Simulation summary

r2SCAN meta-GGA predicts that Pt8Ga in I4/mmm, no. 139 (remark: without LO-TO splitting) has a highest-frequency Γ mode without LO–TO splitting of 178 cm⁻¹.
MACE-MPA-0 (machine-learned potential) gives AuCd in Pnma, no. 62 (constrained to the AuGa lattice) (remark: without LO-TO splitting) a highest-frequency Γ mode without LO–TO splitting of 186 cm⁻¹.
DFT (PBEsol) predicts that TiAg2Ga in P63/mmc, no. 194 (remark: without LO-TO splitting) has a highest-frequency Γ mode without LO–TO splitting of 223 cm⁻¹.
r2SCAN meta-GGA predicts that LiScCu4 in F-43m, no. 216 (remark: without LO-TO splitting) has a highest-frequency Γ mode without LO–TO splitting of 339 cm⁻¹.
HISS predicts that LaNi2Si in R-3m, no. 166 (remark: without LO-TO splitting) has a highest-frequency Γ mode without LO–TO splitting of 357 cm⁻¹.
DFT (PBEsol) predicts that Cd4S3Se in R3m (remark: without LO-TO splitting) has a highest-frequency Γ mode without LO–TO splitting of 291 cm⁻¹.
DFT (PBEsol) gives Be2Hg2STe3 in Pmm2, no. 25 (-3% isotropic strain within the (001) plane) (remark: without LO-TO splitting) a highest-frequency Γ mode without LO–TO splitting of 510 cm⁻¹.
MACE-MPA-0 (machine-learned potential) predicts that La3As2S in P-3m1, no. 164 (remark: without LO-TO splitting) has a highest-frequency Γ mode without LO–TO splitting of 212 cm⁻¹.
r2SCAN meta-GGA predicts that Pd2CuSn4 in R-3m, no. 166 (+1.6% biaxial (10-10) strain at constant perpendicular cell length) (remark: without LO-TO splitting) has a highest-frequency Γ mode without LO–TO splitting of 193 cm⁻¹.
r2SCAN meta-GGA predicts that ordered Ge0.5Si0.5O2 in Cmmm, no. 65 (remark: without LO-TO splitting) has a highest-frequency Γ mode without LO–TO splitting of 906 cm⁻¹.
PET-MAD-S 1.6 (machine-learned potential) gives In4AsPBi2 in I-4 (remark: without LO-TO splitting) a highest-frequency Γ mode without LO–TO splitting of 290 cm⁻¹.
PET-OMAD-S (machine-learned potential) predicts that Ag2CuSiTe4 in I-42m, no. 121 (+3% strain along [001], no Poisson relaxation) (remark: without LO-TO splitting) has a highest-frequency Γ mode without LO–TO splitting of 313 cm⁻¹.
MACE-MPA-0 (machine-learned potential) gives tin triphosphide in Pmm2, no. 25 (remark: doubtful: it relaxed to a cell whose proportions differ from the given one's by over 8%; without LO-TO splitting) a highest-frequency Γ mode without LO–TO splitting of 340 cm⁻¹.
DFT (PBEsol) predicts that HfTi2Ru in P4/mmm, no. 123 (remark: without LO-TO splitting) has a highest-frequency Γ mode without LO–TO splitting of 297 cm⁻¹.
SevenNet-0 (machine-learned potential) predicts that ordered InP0.5As0.5 in P3m1, no. 156 (+1.2% isotropic strain within the (0001) plane) (remark: without LO-TO splitting) has a highest-frequency Γ mode without LO–TO splitting of 303 cm⁻¹.
HSE06 hybrid DFT gives Ti2InC in P63/mmc, no. 194 (remark: without LO-TO splitting) a highest-frequency Γ mode without LO–TO splitting of 651 cm⁻¹.
DFT (PBEsol) predicts that InSbO2 in R-3m, no. 166 (remark: without LO-TO splitting) has a highest-frequency Γ mode without LO–TO splitting of 510 cm⁻¹.
DFT-LDA predicts that strontium monoxide in F-43m, no. 216 (constrained to the BaO lattice) (remark: without LO-TO splitting) has a highest-frequency Γ mode without LO–TO splitting of 246 cm⁻¹. Measurements on unstrained SrO (Fm-3m) find a highest zone-centre phonon of 224 cm⁻¹.
DFT (PBEsol) predicts that ordered Mg0.8Zn0.2Se in R-3m, no. 166 (remark: without LO-TO splitting) has a highest-frequency Γ mode without LO–TO splitting of 328 cm⁻¹.
PET-OMAD-S (machine-learned potential) gives Pb3Zn2S5 in C2/m, no. 12 (remark: without LO-TO splitting) a highest-frequency Γ mode without LO–TO splitting of 344 cm⁻¹.
DFT (PBEsol) predicts that ordered W0.8Mo0.2C in P-6m2, no. 187 (remark: without LO-TO splitting) has a highest-frequency Γ mode without LO–TO splitting of 748 cm⁻¹.
PET-OMAD-S (machine-learned potential) gives Pb7CdTe8 in Pmmm, no. 47 (remark: without LO-TO splitting) a highest-frequency Γ mode without LO–TO splitting of 122 cm⁻¹.
PET-OMat-S (machine-learned potential) gives PdCu2 in C2/m, no. 12 (external pressure of 4 GPa) (remark: without LO-TO splitting) a highest-frequency Γ mode without LO–TO splitting of 247 cm⁻¹.
r2SCAN meta-GGA gives thortveitite-type indium pyrosilicate (uniaxial strain ∥ [001]: -1%) (remark: without LO-TO splitting) a highest-frequency Γ mode without LO–TO splitting of 1158 cm⁻¹. Experimentally, unstrained In2Si2O7 (C2/m) has a highest zone-centre phonon of 1175 cm⁻¹ (infrared spectroscopy).